DFT results

formula, symmetry, system, functional, theoretical VBM–CBM gap [eV], measured
scandium nickel germanide (Sc2Ni2Ge), Immm, -, DFT-PBEsol, 0.0, -
lanthanum platinum iridium germanide (LaPtIrGe2), I-4m2, -, DFT-HSE06, 0.0, -
YTaN2O, Pmc21, on the lattice of LaTaN2O, HISS+SOC, 2.9, "unstrained YTaN2O (alloy, Pnma): band gap 2.1 eV (diffuse reflectance)"
scandium indium yttrium nitride (Sc3InYN5), Imm2, -, DFT-HSE06, 1.6, -
cadmium zinc telluride (Cd4ZnTe5), R3m, -, DFT-HSE06, 1.6, "Cd4ZnTe5 (alloy, F-43m): band gap 1.57 eV (300 K, optical transmission cut-on)"
CaWO4, I41/a, +3% uniaxial strain along [001], DFT-HSE06, 5.8, -
In3GaN4, I-42m, "+3% biaxial strain in the (001) plane, other dimensions held", B3LYP, 1.0, -
LiIBr2, P63/mmc, -, revPBE0, 2.5, -
TiBr2 (titanium(II) bromide), R3m, -, HLE17, 0.6, -
alpha-silver aluminium oxide, -, -1.5% uniaxial strain along [1-100], DFT-HSE06, 2.7, "unstrained AgAlO2 (R-3m): optical gap 3.6 eV (powder, diffuse reflectance)"
cubic MgTi2O4, -, +3% biaxial strain in the (110) plane, DFT-HSE06, 0.0, -
zirconium aluminum boride (Zr2AlB6), R-3m, -, DFT-HSE06, 0.0, -